Simulation summary

Q: What does HSE06 with spin-orbit coupling where it matters, averaged at 300 K, over all directions give for HfTaN3 (space group Pnma)?
A: The ⟨mh*⟩ (HSE06) is 0.53 mₑ.

Q: What does HSE06 with spin-orbit coupling where it matters, averaged at 300 K, over all directions give for Ga2GeTe (space group I-42d, tetragonal)?
A: The ⟨mh*⟩ (HSE06) is 0.31 mₑ.

Task: estimate the HSE06 with spin-orbit coupling where it matters, averaged at 300 K, over all directions result for Cu2CdGeTe3Se (space group Cm, monoclinic).
Answer: ⟨mh*⟩ (HSE06) 0.42 mₑ

Task: estimate the HSE06 with spin-orbit coupling where it matters, averaged at 300 K, over all directions result for AgAsO3 (space group P-1, triclinic) (carriers: holes).
Answer: ⟨mh*⟩ (HSE06) 3.63 mₑ

Task: estimate the HSE06 with spin-orbit coupling where it matters, averaged at 300 K, over all directions result for bismuth copper oxyselenide (BiCuOSe) (space group P4/nmm, tetragonal).
Answer: ⟨mh*⟩ (HSE06) 0.76 mₑ
Measurements on it find a hole mass of 0.8 m_e (polycrystal, 298 K, density-of-states, undoped, single parabolic band analysis with acoustic phonon scattering, Seebeck and carrier concentration).

Task: estimate the HSE06 with spin-orbit coupling where it matters, averaged at 300 K, over all directions result for CaHf4N6 (space group Cmcm, orthorhombic).
Answer: ⟨mh*⟩ (HSE06) 1.41 mₑ

Q: What does HSE06 with spin-orbit coupling where it matters, averaged at 300 K, over all directions give for Ag2CdGeTe2Se2 (space group C2, monoclinic)?
A: The ⟨mh*⟩ (HSE06) is 0.51 mₑ.

Q: What does HSE06 with spin-orbit coupling where it matters, averaged at 300 K, over all directions give for B3 magnesium telluride?
A: The ⟨mh*⟩ (HSE06) is 0.92 mₑ.

Q: What does HSE06 with spin-orbit coupling where it matters, averaged at 300 K, over all directions give for Ba3Si2As4 (space group C2/c, monoclinic)?
A: The ⟨mh*⟩ (HSE06) is 1.46 mₑ.

Q: What does HSE06 with spin-orbit coupling where it matters, averaged at 300 K, over all directions give for Be15SnTe8S8 (space group C2, monoclinic) (carriers: holes)?
A: The ⟨mh*⟩ (HSE06) is 1.92 mₑ.

Q: What does HSE06 with spin-orbit coupling where it matters, averaged at 300 K, over all directions give for AlSbTe (space group Pnma, orthorhombic)?
A: The ⟨mh*⟩ (HSE06) is 0.52 mₑ.

Task: estimate the HSE06 with spin-orbit coupling where it matters, averaged at 300 K, over all directions result for Cu2CdGeSe2S2 (space group C2, monoclinic).
Answer: ⟨mh*⟩ (HSE06) 0.67 mₑ

Task: estimate the HSE06 with spin-orbit coupling where it matters, averaged at 300 K, over all directions result for stannite Cu2CdSnTe4.
Answer: ⟨mh*⟩ (HSE06) 0.42 mₑ

Task: estimate the HSE06 with spin-orbit coupling where it matters, averaged at 300 K, over all directions result for Hg2GeSiP4 (space group I-4, tetragonal).
Answer: ⟨mh*⟩ (HSE06) 0.35 mₑ

Task: estimate the HSE06 with spin-orbit coupling where it matters, averaged at 300 K, over all directions result for spinel Y2CdSe4.
Answer: ⟨mh*⟩ (HSE06) 0.77 mₑ

Task: estimate the HSE06 with spin-orbit coupling where it matters, averaged at 300 K, over all directions result for BaYCuTe3 (space group Cmcm, orthorhombic).
Answer: ⟨mh*⟩ (HSE06) 0.38 mₑ

Task: estimate the HSE06 with spin-orbit coupling where it matters, averaged at 300 K, over all directions result for Cu2GaAlSeS3 (space group P1, triclinic).
Answer: ⟨mh*⟩ (HSE06) 0.82 mₑ

Task: estimate the HSE06 with spin-orbit coupling where it matters, averaged at 300 K, over all directions result for anti-K2NiF4-type Ca4P2O.
Answer: ⟨mh*⟩ (HSE06) 0.86 mₑ

Task: estimate the HSE06 with spin-orbit coupling where it matters, averaged at 300 K, over all directions result for Zn2Sn2Sb3P (space group C2, monoclinic).
Answer: ⟨mh*⟩ (HSE06) 0.19 mₑ

Q: What does HSE06 with spin-orbit coupling where it matters, averaged at 300 K, over all directions give for wurtzite cadmium telluride?
A: The ⟨mh*⟩ (HSE06) is 0.61 mₑ.
When CdTe (F-43m) is measured, the hole mass is 0.72 mₑ (of the heavy hole).

Task: estimate the HSE06 with spin-orbit coupling where it matters, averaged at 300 K, over all directions result for calcite lutetium borate (space group R-3c, rhombohedral) (carriers: holes).
Answer: ⟨mh*⟩ (HSE06) 1.66 mₑ

Q: What does HSE06 with spin-orbit coupling where it matters, averaged at 300 K, over all directions give for BaIn2P2 (space group P21/m, monoclinic)?
A: The ⟨mh*⟩ (HSE06) is 0.67 mₑ.

Task: estimate the HSE06 with spin-orbit coupling where it matters, averaged at 300 K, over all directions result for Cu2ZnSiTe2S2 (space group C2) (carriers: holes).
Answer: ⟨mh*⟩ (HSE06) 0.54 mₑ

Q: What does HSE06 with spin-orbit coupling where it matters, averaged at 300 K, over all directions give for Cd2ZnTe3 (space group Cc, monoclinic)?
A: The ⟨mh*⟩ (HSE06) is 0.53 mₑ.